compound	space group	system	method	result	measured
cubic Rb2MgCdF6	Fm-3m	-	SCAN	calculated smallest valence-to-conduction band gap at the same k-point 5.886 eV	-
MgAl2O4	Imma	-	DD-RSH-CAM	calculated smallest valence-to-conduction band gap at the same k-point 8.869 eV	-
trigonal BaAg2S2	P-3m1	-	LDA	calculated smallest valence-to-conduction band gap at the same k-point 0.777 eV	-
trigonal Li3Ag2AuAt6	P31m	-	HSE06	calculated smallest valence-to-conduction band gap at the same k-point 1.785 eV	-
CuAu-type CuInS2	-	(110) plane strained biaxially by -1.5%	HSE06	calculated smallest valence-to-conduction band gap at the same k-point 1.174 eV; elastic strain energy 2.211 meV atom⁻¹; average in-plane normal stress (+ tensile, − compressive) -1.107 GPa	unstrained CuInS2 (chalcopyrite, I-42d): band gap = 1.54 eV (298 K)
cubic SrCl2	-	-	LDA	calculated smallest valence-to-conduction band gap at the same k-point 5.155 eV	band gap = 7.5 eV (Cl K and L2)
monoclinic Pb2Sn2Se2TeS	Cm	-	HSE06	calculated smallest valence-to-conduction band gap at the same k-point 0.580 eV	-
half-Heusler YNiBi	-	-	WC	calculated smallest valence-to-conduction band gap at the same k-point 0.736 eV	-